DFT results

Task: estimate the GFN1-xTB (tight binding) result for ordered Ga0.6Al0.4P in Cm, No. 8 (uniaxial strain ∥ [100]: -1%).
Answer: mean atomic volume 22 Å^3/atom

Task: estimate the DFT-PBEsol result for Ba2YTaO6 in P4/mmm.
Answer: mean atomic volume 15 Å^3/atom

Task: estimate the SevenNet-l3i5 (machine-learned potential) result for SiGe in R-3m (+1% biaxial strain in the (0001) plane).
Answer: mean atomic volume 22 Å^3/atom

In experiments on TaCo2 (Fd-3m), the volume is 12.59 Å³/atom (diffraction).
Q: What does DFT-PBEsol give for TaCo2 in Fd-3m, No. 227?
A: The mean atomic volume is 12 Å^3/atom.

Q: What does PET-MAD-S 1.6 (machine-learned potential) give for Al2PAs in R3m (-1% biaxial strain in the (0001) plane)?
A: The mean atomic volume is 21 Å^3/atom.

Q: What does GFN1-xTB (tight binding) give for ordered Ge0.25Si0.75 in P3m1, No. 156?
A: The mean atomic volume is 23 Å^3/atom.

In the lab, CdTe (F-43m) shows a volume of 34.01 Å³/atom (diffraction).
Task: estimate the DFT-PBE result for CdTe in P6422, No. 181.
Answer: mean atomic volume 32 Å^3/atom

Task: estimate the DFT-PBEsol result for Sr2MnReO6 in Fm-3m, No. 225 (remark: doubtful).
Answer: mean atomic volume 12 Å^3/atom

Q: What does DFT-PBE give for TiSiC2 in P3m1 (at 6 GPa)?
A: The mean atomic volume is 11 Å^3/atom.

In the lab, unstrained SiC (P3m1) shows a volume of 10.34 Å³/atom (diffraction).
Task: estimate the DFT-PBE result for 10H-SiC in P3m1, No. 156 (uniaxial strain ∥ [1-100]: +1.2%).
Answer: mean atomic volume 11 Å^3/atom

Experimentally, GaN (P63mc) has a volume of 11.52 Å³/atom (diffraction).
Task: estimate the RPBE result for zinc-blende GaN in F-43m.
Answer: mean atomic volume 12 Å^3/atom

Measurements on CuH (P63mc) find a volume of 8.36 Å³/atom (diffraction).
Q: What does SevenNet-l3i5+D3(BJ) (machine-learned potential) give for CuH in P63mc, No. 186?
A: The mean atomic volume is 8 Å^3/atom.